First-principles data

With PBEsol, we obtain for Ga₂AlPAs₂ in #119 (-3.6% (100) biaxial strain, out-of-plane dimension fixed) a me* of 0.33 mₑ. Calculations on Cs2ZnS2 in Ibam with PBEsol (remark: doubtful) yield a harmonic average of the effective mass of holes over crystal directions of 1.555 mₑ. Calculations on KLaZr₂O₆ (potassium lanthanum zirconium oxide) in #123 with SevenNet-0 (machine-learned potential) yield a bulk modulus of 159 GPa. Experiment gives Rb (Im-3m) a bulk modulus of 2.5 GPa (bcc). With r2SCAN+D3(BJ)+SOC, we obtain for bcc rubidium a bulk modulus of 3 GPa. Calculations on Ti₄CrN₅ (titanium chromium nitride) in #166 (under an applied pressure of 12 GPa) with PBE yield a density of states N(E) averaged over approximately EF ± 0.2 eV of 0.416 states/eV per atom, a spin polarization ratio near the Fermi energy of -3.53 % and a maximum site-projected spin moment of 2.139 μB. With PBE, we obtain for Ti₂HgC₂ (titanium mercury carbide) in #99 a lowest optical phonon frequency at Γ (imaginary shown as negative) of 36.37 1/cm. Calculations on Sb2SSeTe in R3m (+1.5% biaxial strain in the (0001) plane) with LDA yield a me* of 0.21 mₑ. Calculations on the Ag-Sn compound Ag₂Sn₃ in #164 with vdW-DF yield a calculated energy band gap of 0.0 eV. With revTPSS, we obtain for the Co-Au-Cu-Sn compound CoAuCu₂Sn₄ in #156 (under an applied pressure of 4.5 GPa) a density of states N(E) averaged over approximately EF ± 0.2 eV of 0.365 states/eV per atom. With PBEsol, we obtain for Sc₂GaAl₃N₆ (scandium gallium aluminum nitride) in #8 (uniaxial strain ∥ [001]: -1%) an atomic volume of 12 A^3/atom. In the lab, SiO2 (P3221) shows a volume of 12.56 Å³/atom (diffraction). Calculations on silicon dioxide in #119 with PET-OMat-S+D3(BJ) (machine-learned potential) yield an atomic volume of 21 A^3/atom. With r²SCAN, we obtain for CuCoAl2 in Fm-3m a density of states N(E) averaged over approximately EF ± 0.2 eV of 0.512 states/eV per atom and a mean magnitude of the group velocity on the Fermi surface of 5.526 10⁵ m/s. Calculations on BaSrHfTiO₆ in #129 with PBEsol yield a single-crystal elastic constant C33 of 345.8 GPa and a single-crystal elastic constant C44 of 99.13 GPa. As measured, Ge (Fd-3m) has a volume of 22.63 Å³/atom (diffraction). With LDA, we obtain for diamond-cubic Ge in Fd-3m an atomic volume of 22 A^3/atom. With r²SCAN, we obtain for Bi2Ti2O7 in Fd-3m a me* of 1.04 mₑ. Calculations on TaSi₂C₃ in #156 with PBE yield a density of states N(E) averaged over approximately EF ± 0.4 eV of 0.286 states/eV per atom.